First-principles data

Crystal & Symmetry & System & experiment & Functional & Remark & Result \\
\hline
Ge3Si2 & R-3m & +1.2% biaxial strain in the (0001) plane & - & DFT (PBEsol) & - & volume 22 A^3/atom \\
TlScSe$_2$ & R-3m & - & - & DFT (PBE) & - & lowest zone-center optical phonon frequency (negative if imaginary) 42.42 1/cm \\
PdP$_6$H$_{12}$O$_4$ & C2/m & - & - & DFT-LDA & doubtful: it includes the strain energy of another functional's geometry & formation enthalpy -0.5 eV atom⁻¹ \\
Ga$_2$In$_2$S$_3$Se & P3m1 & - & - & PET-MAD-S 1.6+D3(BJ) (machine-learned potential) & - & Hill shear modulus 18.57 GPa; polycrystalline Young's modulus (Hill) 47.03 GPa; elastic stiffness coefficient c$_{11}$ 90.98 GPa; elastic stiffness coefficient c$_{12}$ 30.17 GPa; elastic stiffness coefficient c$_{13}$ 11.72 GPa; elastic stiffness coefficient c$_{33}$ 41.91 GPa \\
GaSc$_6$N$_7$ & Immm & (100) in-plane biaxial strain of -0.5% & - & DFT (PBEsol) & - & distance from N to its farthest first-shell neighbor 2.232 Å; relative change in the (100) interplanar spacing 0.238 % \\
titanium monosulphide & R-3m & - & TiS (P63/mmc): formation enthalpy -65 kcal/mol (298 K) & PET-OMat-S (machine-learned potential) & - & formation enthalpy -1.3 eV atom⁻¹ \\
HgBaGeSe$_4$ & Ama2 & strained +3.6% in shear between [001] and [010] & - & DFT (PBE) & - & hole effective mass m$_h$* harmonically averaged over directions 0.812 m₀; strain energy E$_s$ 2.259 meV/atom; shear stress 0.639 GPa \\
SnAgLi$_2$ & Fm-3m & - & - & DFT-LDA & - & formation enthalpy -0.4 eV atom⁻¹ \\
YPd3Ge & P4mm & - & - & PET-MAD-S 1.6 (machine-learned potential) & - & volume 18 A^3/atom \\
SrTiRu6Si4 & P6/mmm & - & - & DFT (PBE) & doubtful: it includes the strain energy of another functional's geometry & formation enthalpy -0.3 eV atom⁻¹ \\
FeBi$_2$ScO$_6$ & R3 & (0001) in-plane biaxial strain of +2.25% & - & DFT (PBEsol) & not the ground state & volume 13 A^3/atom \\
Sn$_4$S$_5$Se$_3$ & R3m & - & SnS1.25Se0.75 (alloy, P-3m1): optical gap 1.71 eV (300 K, piezoreflectance) & HSE06@PBE & - & calculated direct band gap 1.237 eV \\
Al$_3$GaO$_6$ & R32 & R32 ordering, 38% unlike pairs & - & MACE-MPA-0+D3(BJ) (machine-learned potential) & - & volume 9 A^3/atom \\
La$_3$Ge$_2$N$_3$O$_4$ & Immm & - & - & PET-OMAD-S (machine-learned potential) & - & Hill shear modulus 110.9 GPa; polycrystalline Young's modulus (Hill) 283.2 GPa; ν$_{VRH}$ 0.277; longitudinal wave velocity of the polycrystalline aggregate 7.000 km s⁻¹; polycrystalline transverse sound velocity 3.886 km s⁻¹; Debye temperature from elastic constants 553.9 K \\
HgZn$_2$SeTe$_2$ & P3m1 & - & - & PBE+D3(BJ) & doubtful: it includes the strain energy of another functional's geometry & formation enthalpy -0.3 eV atom⁻¹ \\
ScMnO3 & R-3c & - & - & r2SCAN meta-GGA & - & magnetic moment per atom 0.8 μB per atom \\